Computed values

Compound, Space group, Case, Method, Result, lab value
monoclinic Ga₅AlN₂As₄, #8, under uniaxial strain of +1.5% in the [001] direction, r2SCAN, unit-cell edge length a 15.87 Å; unit cell dimension b 3.748 Å; lattice constant c 7.692 Å; mass density 5.259 g cm⁻³; average distance from each atom to its closest neighbor 2.171 Å; shortest As–neighbor distance in the first coordination shell 2.379 Å, -
bilayer nickelate La₃Ni₂O₆, -, 8 GPa, r2SCAN, unit-cell edge length a 3.880 Å; lattice constant c 19.08 Å; mass density 7.285 g cm⁻³; average distance from each atom to its closest neighbor 2.132 Å; shortest Ni–neighbor distance in the first coordination shell 1.940 Å; first-shell Ni bond distance (max.) 1.940 Å, "La3Ni2O6 (I4/mmm) at ambient pressure: a = 3.969, c = 19.315 Å (298 K, diffraction)"